At the HSE06 level, Al₂Mn₃Si₃O₁₂ (No. 230) shows a calculated band gap of 5.38 eV. According to HSE06, corrected for spin-orbit coupling, cubic mercuric fluoride has a calculated band gap of 2.48 eV. According to PBE, magnesium plumbide (No. 225) has an elastic tensor component C33 of 59.6 GPa, an elastic tensor component C44 of 25.7 GPa and an elastic tensor component C66 of 25.7 GPa. When it is measured, the C44 is 30.9 GPa. At the BLYP level, 8H hexagonal perovskite Ta₃Ba₄LiO₁₂ shows a cell volume per atom of 14.8 A^3/atom. Measurements on it find a volume of 13.91 Å³/atom (diffraction). According to LAK, kesterite-type copper zinc germanium sulfide has a heat of formation of -0.63 eV/atom. According to rVV10, D03 triiron aluminide has a Fe spin magnetic moment m_s of 2.34 Bohr magnetons. In the lab, Fe3Al (Fm-3m) shows an ordered moment of 2.18 μB (DO3, for Fe, 300 K, Fe_II site, spin moment, corrected to perfect atomic order). At the revPBE+D3 level, ferroelectric sodium nitrite shows a cell volume per atom of 13.7 A^3/atom. Experiment gives it a volume of 13.92 Å³/atom (diffraction). At the r²SCAN level, γ-cesium lead iodide shows an a of 9.065 angstrom, a b-axis lattice constant of 12.570 angstrom and a cell parameter along the c axis of 8.571 angstrom. As measured, it has a = 10.434, b = 4.79, c = 17.761 Å (293 K, diffraction, on the paper's own axes). At the PBE+D3 level, xenotime thulium phosphate shows a heat of formation of -3.11 eV/atom. In the lab, it shows a formation enthalpy of -1965 kJ/mol (powder, 298.15 K, oxide-melt solution calorimetry). At the BEEF-vdW level, cubic sodium chlorate shows a heat of formation of -0.67 eV/atom. In experiments on NaClO3 (P213), the formation enthalpy is -359 kJ/mol (298 K). At the RPA level, alpha-gallium telluride (r2SCAN+rVV10 optimized structure) shows an E_coh of 2.91 eV/atom. According to RPBE, cubic perovskite barium iridate has a cell volume per atom of 13.8 A^3/atom. As measured, it has a volume of 13.79 Å³/atom (diffraction). At the r2SCAN+D3 level, KInTe₂O₆ (No. 62) shows an a of 13.237 angstrom, a b-axis lattice constant of 5.849 angstrom and a cell parameter along the c axis of 8.146 angstrom. As measured, it has a = 13.304, b = 5.834, c = 8.251 Å (298 K, diffraction, on the paper's own axes). According to PBE0, fluorite-type strontium chloride (No. 225) has a calculated min. direct gap of 7.58 eV. As measured, it has a band gap of 7.5 eV (Cl K and L2). At the r2SCAN0 level, potassium magnesium carbonate (No. 166) shows an isotropic shear modulus of 29.4 GPa, an E_iso of 76.8 GPa, an isotropic Poisson ratio ν of 0.306, an elastic tensor component C11 of 186 GPa, an elastic tensor component C12 of 56.9 GPa and an elastic tensor component C13 of 32.2 GPa. According to r2SCAN with its own U and V, sulvanite (VCu₃S₄) (r²SCAN-relaxed geometry) has a calculated band gap of 1.41 eV. In the lab, it shows an optical gap of 1.3 eV (at an unstated temperature, by infrared absorption).